First-principles data

[r²SCAN] Co2P2Sm (P4/nmm, #129): shear modulus of elasticity = 93 GPa, Young's modulus = 234 GPa
[r²SCAN] S16V11 (P-1, #2): bulk modulus B = 79 GPa
[r²SCAN] KTi2As2O (P4/mmm): cell volume per atom = 20 Å³/atom
[HSE] As7ISr2 (P21/m, #11): theoretical lowest direct bandgap = 1.75 eV
[learned potential, on a structure that it relaxed and DFT didn't] ScZr23N32 (Pm), (100) surface, slab: large: O adsorption energy from a machine-learned potential (geometry optimized with that potential, not DFT) = 1.11 eV
[r²SCAN] Ge2TeZn(01-12) (P-3m1, #164): surface energy γ = 0.1 J/m2
[r²SCANh] O32PdSn8Zn15 (P-1, #2): theoretical E_gap with SO coupling = 0.94 eV, mass per unit volume = 6.53 g/cm^3, decomposition energy (negative if stable) = 49 meV/atom
[r²SCAN+rVV10] AlCs2GaTe4 (I-42m, #121): cell volume per atom = 36 Å³/atom
[HSE] BPO4NH3 (P1): theoretical E_gap = 8.0 eV
[r²SCAN] Ta5GaSi3 (Pnma): mean formation energy of a set of vacancies = 0.97 eV
[r²SCAN] Pa3Pt (Pnma): cell volume per atom = 23 Å³/atom
[HSE] BaF6Sn (R-3, #148): theoretical lowest direct bandgap = 7.84 eV
[HSE] CdZn(NH2)F3 (Cmc21): theoretical E_gap = 4.1 eV
[r²SCAN] Co5Pt2 (C2/m, #12): bulk modulus B = 218 GPa
[HSE] O5Ta2 (Fm-3m, #225): cell volume per atom = 16 Å³/atom [experimental value: O5Ta2 (Pmmm): volume = 12.73 Å³/atom (diffraction)]
[r²SCAN] Ge17Mg14N32 (P1, #1): theoretical E_gap = 2.3 eV